Simulation summary

zinc blende mercury telluride by DFT-LDA → cell length a 6.435 Å, density ρ 8.179 g/cc, mean distance to the closest neighbouring atom 2.787 Å [observed: a = 6.447 Å (diffraction), density 8.079 g/cm³ (single crystal, 290 K)]
Ge1 Ru2 Si1 (P2_1, no. 4), (001) in-plane biaxial strain of +1% by DFT (PBEsol) → cell length a 4.802 Å, b-axis lattice constant 4.809 Å, cell length c 4.717 Å, density ρ 9.236 g/cc, mean distance to the closest neighbouring atom 2.414 Å, smallest first-neighbour distance of germanium 2.434 Å
CuAu-type NiPt, FM by DFT (PBEsol) → cell length a 2.682 Å, cell length c 3.567 Å, density ρ 16.43 g/cc, mean distance to the closest neighbouring atom 2.603 Å
Au1 Ir1 Mo6 (Pm-3, no. 200) by DFT (PBE) → cell length a 5.022 Å, density ρ 12.65 g/cc, mean distance to the closest neighbouring atom 2.540 Å, smallest first-neighbour distance of gold 2.821 Å, longest Au–X distance (X = first-shell neighbor) 2.821 Å
Co1 Ni2 Si6 (Immm, no. 71), (001) in-plane biaxial strain of -1.5% by DFT-LDA → cell length a 3.704 Å, b-axis lattice constant 5.242 Å, cell length c 11.39 Å, density ρ 5.178 g/cc, mean distance to the closest neighbouring atom 2.277 Å, smallest first-neighbour distance of cobalt 2.270 Å
Al2 Ni3 Ti3 (Pm, no. 6), (001) in-plane biaxial strain of -1% by DFT (PBEsol) → cell length a 5.008 Å, b-axis lattice constant 4.128 Å, cell length c 5.328 Å, density ρ 5.887 g/cc, mean distance to the closest neighbouring atom 2.482 Å, smallest first-neighbour distance of aluminum 2.477 Å
TiSiO4 (titanium orthosilicate) (Cmmm, no. 65), (001) in-plane biaxial strain of +1% by DFT (PBE) → cell length a 6.359 Å, b-axis lattice constant 6.424 Å, cell length c 2.790 Å, density ρ 4.078 g/cc, mean distance to the closest neighbouring atom 1.847 Å, smallest first-neighbour distance of oxygen 1.817 Å
La2 Ni1 S4 (I4/mmm, no. 139) by DFT (PBE) → cell length a 4.697 Å, cell length c 14.73 Å, density ρ 4.751 g/cc, mean distance to the closest neighbouring atom 2.625 Å, smallest first-neighbour distance of nickel 2.349 Å, longest Ni–X distance (X = first-shell neighbor) 2.349 Å
Heusler MnNi2Ge (Fm-3m), at 10 GPa by DFT (PBE) → cell length a 5.702 Å, density ρ 8.775 g/cc, mean distance to the closest neighbouring atom 2.469 Å, smallest first-neighbour distance of germanium 2.469 Å, longest Ge–X distance (X = first-shell neighbor) 2.469 Å, volumetric change -5.323 % [observed: MnNi2Ge (L2_1 Heusler, cubic, Fm-3m) at ambient pressure: a = 5.822 Å (300 K, x-ray diffraction)]
CdZnAsCl (R3m), at 1 GPa by DFT (PBEsol) → cell length a 4.106 Å, cell length c 20.21 Å, density ρ 4.863 g/cc, mean distance to the closest neighbouring atom 2.485 Å, smallest first-neighbour distance of arsenic 2.374 Å, longest As–X distance (X = first-shell neighbor) 2.516 Å
Al6 Cu1 Ni1 (P-6m2, no. 187), P = 3 GPa by DFT-LDA → cell length a 4.180 Å, cell length c 7.465 Å, density ρ 4.176 g/cc, mean distance to the closest neighbouring atom 2.418 Å, smallest first-neighbour distance of nickel 2.406 Å, longest Ni–X distance (X = first-shell neighbor) 2.737 Å
WHfV2O8 (Cmmm), spins ferromagnetic by DFT-LDA → cell length a 6.530 Å, b-axis lattice constant 6.581 Å, cell length c 5.910 Å, density ρ 7.743 g/cc, mean distance to the closest neighbouring atom 1.946 Å
Cd4 S3 Se1 (Pmm2, no. 25) by DFT (PBE) → cell length a 4.238 Å, b-axis lattice constant 8.481 Å, cell length c 5.988 Å, density ρ 4.821 g/cc, mean distance to the closest neighbouring atom 2.580 Å, smallest first-neighbour distance of cadmium 2.564 Å
HfTe2 (hafnium ditelluride) (P-3m1, no. 164), -4.5% [1-100] uniaxial strain by PBE+D3(BJ) → cell length a 3.763 Å, cell length c 6.615 Å, density ρ 8.645 g/cc, mean distance to the closest neighbouring atom 2.841 Å, smallest first-neighbour distance of hafnium 2.841 Å, longest Hf–X distance (X = first-shell neighbor) 2.869 Å [observed: unstrained HfTe2 (octahedral coordination, P-3m1): a = 3.949, c = 6.651 Å]
Ag2 Cu1 Sn1 (Pmm2, no. 25) by DFT (PBE) → cell length a 4.718 Å, b-axis lattice constant 5.988 Å, cell length c 5.074 Å, density ρ 9.222 g/cc, mean distance to the closest neighbouring atom 2.876 Å, smallest first-neighbour distance of silver 2.857 Å
Mo1 Se4 Te4 W3 (P3m1, no. 156), (0001) in-plane biaxial strain of -3% by rev-vdW-DF2 → cell length a 3.316 Å, cell length c 27.71 Å, density ρ 9.274 g/cc, mean distance to the closest neighbouring atom 2.608 Å, smallest first-neighbour distance of selenium 2.527 Å, longest Se–X distance (X = first-shell neighbor) 2.543 Å
Co1 Fe1 Ni1 Pt1 (Pmmm, no. 47) by DFT (PBEsol) → cell length a 3.584 Å, b-axis lattice constant 3.606 Å, cell length c 3.685 Å, density ρ 12.85 g/cc, mean distance to the closest neighbouring atom 2.542 Å, smallest first-neighbour distance of cobalt 2.542 Å
Tl2Ga2SSe3 (P3m1) by PBE+D3(BJ) → cell length a 3.914 Å, cell length c 16.05 Å, density ρ 6.376 g/cc, mean distance to the closest neighbouring atom 2.573 Å, smallest first-neighbour distance of gallium 2.521 Å, longest Ga–X distance (X = first-shell neighbor) 2.634 Å
Ba3 O9 Ti2 Zr1 (Amm2, no. 38) by r2SCAN meta-GGA → cell length a 4.080 Å, b-axis lattice constant 5.748 Å, cell length c 17.25 Å, density ρ 6.098 g/cc, mean distance to the closest neighbouring atom 2.142 Å
Al2 C2 Nb3 Zr1 (P3m1, no. 156) by r2SCAN meta-GGA → cell length a 3.147 Å, cell length c 14.12 Å, density ρ 6.139 g/cc, mean distance to the closest neighbouring atom 2.371 Å, smallest first-neighbour distance of aluminum 2.868 Å, longest Al–X distance (X = first-shell neighbor) 3.147 Å
Br3 Cs1 Cu2 (Cmcm, no. 63), P = 3 GPa by DFT (PBEsol) → cell length a 9.352 Å, b-axis lattice constant 11.49 Å, cell length c 5.471 Å, density ρ 5.646 g/cc, mean distance to the closest neighbouring atom 2.587 Å, smallest first-neighbour distance of copper 2.406 Å [observed: Br3 Cs1 Cu2 (Cmcm): a = 9.871, b = 12.348, c = 5.813 Å (diffraction, on the paper's own axes)]
Cd3 S2 Se1 (P3m1, no. 156), (0001) in-plane biaxial strain of -2% by DFT (PBE) → cell length a 4.171 Å, cell length c 10.61 Å, density ρ 4.988 g/cc, mean distance to the closest neighbouring atom 2.572 Å, smallest first-neighbour distance of sulfur 2.555 Å, longest S–X distance (X = first-shell neighbor) 2.564 Å
SrMn3Sn4O12 (Im-3) by PBE+U → cell length a 7.943 Å
RuIrCuAl (P4mm) by DFT (PBEsol) → cell length a 2.859 Å, cell length c 6.359 Å, density ρ 12.26 g/cc, mean distance to the closest neighbouring atom 2.527 Å
hydrophilite (calcium chloride), (010) in-plane biaxial strain of -2.4% by DFT (PBE) → cell length a 6.247 Å, b-axis lattice constant 6.669 Å, cell length c 4.095 Å, density ρ 2.160 g/cc, mean distance to the closest neighbouring atom 2.741 Å, smallest first-neighbour distance of chlorine 2.741 Å [observed: CaCl2 (Pnnm): a = 6.24, c = 4.2 Å (on the paper's own axes); unstrained CaCl2 (Pnnm): density 2.16 g/cm³ (298 K)]
Co1 Cu3 Ni2 Sn2 (Pm, no. 6), -3% [100] uniaxial strain by DFT (PBEsol) → cell length a 4.558 Å, b-axis lattice constant 4.277 Å, cell length c 5.278 Å, density ρ 9.754 g/cc, mean distance to the closest neighbouring atom 2.561 Å, smallest first-neighbour distance of cobalt 2.559 Å
cubic germanium selenide by DFT (PBEsol) → cell length a 5.559 Å, density ρ 5.861 g/cc, mean distance to the closest neighbouring atom 2.780 Å [observed: a = 5.73 Å (high-temperature cubic B1); GeSe (orthorhombic, Pnma): density 5.6 g/cm³ (298 K)]
YTi2Si2Sb (P4mm), at 2 GPa by DFT (PBE) → cell length a 3.992 Å, cell length c 7.434 Å, density ρ 5.083 g/cc, mean distance to the closest neighbouring atom 2.715 Å, Si-site bond distance averaged over the first neighbor shell 2.737 Å
Ag4 Ga1 Mn2 Si1 (R-3m, no. 166) by DFT (PBE) → cell length a 4.530 Å, cell length c 22.17 Å, density ρ 8.084 g/cc, mean distance to the closest neighbouring atom 2.761 Å
C1 Ge2 Mn2 Y1 (P4/mmm, no. 123), spin-restricted by DFT (PBE) → cell length a 3.933 Å, cell length c 5.406 Å, density ρ 7.069 g/cc, mean distance to the closest neighbouring atom 2.252 Å
YSc3AlN5 (Cm), -1% biaxial strain in the (010) plane by DFT (PBEsol) → cell length a 9.853 Å, b-axis lattice constant 4.557 Å, cell length c 6.962 Å, density ρ 4.764 g/cc, mean distance to the closest neighbouring atom 2.136 Å, smallest first-neighbour distance of nitrogen 2.030 Å
Co2 O3 Sr1 (Cmmm, no. 65) by DFT (PBE) → cell length a 3.835 Å, b-axis lattice constant 11.40 Å, cell length c 3.684 Å, density ρ 5.226 g/cc, mean distance to the closest neighbouring atom 1.998 Å, smallest first-neighbour distance of cobalt 1.850 Å